Computed values

Calculations on orthorhombic LaMnO3 [Imma] with DFT (PBEsol) yield a volume of 12 A^3/atom. In the lab, LaMnO3 (Pnma) shows a volume of 12.24 Å³/atom (diffraction).
With rev-vdW-DF2, we obtain for monoclinic Bi3SbSeTe5 [Pm] (-0.5% (001) biaxial strain) a strain energy per atom of 0.334 meV per atom and a mean biaxial stress (tension positive) of -0.319 GPa.
Calculations on N [Cmcm] (at 3 GPa) with r2SCAN+D3(BJ) yield an electron effective mass m* of 1.53 m_e.
Calculations on cubic As4S8Si [F-43m] (under an applied pressure of 4.5 GPa) with DFT (PBEsol) yield a strong-absorption edge at α = 10 × 10⁴ cm⁻¹ of 1.859 eV, a reflectance R at λ = 589 nm of 43.55 %, an optical constant n at 589 nm of 4.634, an extinction coefficient k at 589 nm of 1.045, an optical constant n at 193 nm of 1.264 and an extinction coefficient k at 193 nm of 2.200.
With r2SCAN meta-GGA, we obtain for orthorhombic CuMgSn2 [Cmcm] a ΔEf of 0.0 eV per atom.
With r2SCAN+D3(BJ), we obtain for triclinic C8H7BrO2 [P-1] a volume of 10 A^3/atom. In the lab, it shows a volume of 10.70 Å³/atom (173 K, diffraction).
Calculations on C24H14N2O2S2 [P21/c] with rVV10 (remark: doubtful) yield an orientationally averaged effective hole mass (harmonic average) of 2.821 m_e.
Calculations on tetragonal HfO6Sc2Sr [P4/mmm] with DFT (PBEsol) yield a volume of 12 A^3/atom.